compound, space group, system, method, formation energy [eV per atom], measured
AgPt2IrSe6, #162, -, r2SCAN+rVV10, -0.33, -
Li4AlB8, #139, -, r2SCAN meta-GGA, 0.22, -
CsNb3Sb3, #164, -, r2SCAN+rVV10, -0.45, -
CaYNiTaO6, #7, -, r2SCAN+U, -3.13, -
Cu2NiIn, #59, -, r2SCAN meta-GGA, -0.03, -
BaGa, #63, -, r2SCAN+rVV10, -0.45, -
Pt3Cd8, #139, NM calculation, r2SCAN meta-GGA, -0.25, -
bismuth antimonate (BiSbO4), #2, -, r2SCAN meta-GGA, -1.48, -
Pd4Al3Ge, #229, -, r2SCAN meta-GGA, -0.68, -
half-Heusler VCoGe, -, -, r2SCAN meta-GGA, -0.38, -
neodymium oxyselenide (Nd2O2Se), #164, NM calculation, r2SCAN meta-GGA, -3.30, -
Sn2GeO6, #136, -, HSE06 hybrid DFT, -1.66, -
Ag2ZnO4, #70, -, r2SCAN meta-GGA, -0.40, -
Y6NiPt7, #148, -, r2SCAN meta-GGA, -1.18, -
lanthanum stannate pyrochlore, -, -, r2SCAN meta-GGA, -2.81, "formation enthalpy -3091 kJ/mol, or -2.912 eV/atom (drop solution calorimetry with the oxides' enthalpies)"
CaCoRuSi2, #67, -, r2SCAN meta-GGA, -0.65, -
KNaLi2Ge12P12, #6, -, r2SCAN+rVV10, -0.18, -
Sr2CaGeI2, C2/m, -, r2SCAN+rVV10, -1.34, -
W3Ni4Pt2, Immm, -, r2SCAN meta-GGA, -0.14, -
RhPtGe2, P21/m, -, r2SCAN meta-GGA, -0.57, -
LuTa3O9, Pmc21, -, r2SCAN meta-GGA, -3.27, -
NiGe(OH)6, #4, -, r2SCANh, -1.31, -
Ca2(Se2O5)(SeO3), #2, -, r2SCAN meta-GGA, -1.76, -
K19InSn(CN2)11, P1, -, r2SCAN+rVV10, -0.53, -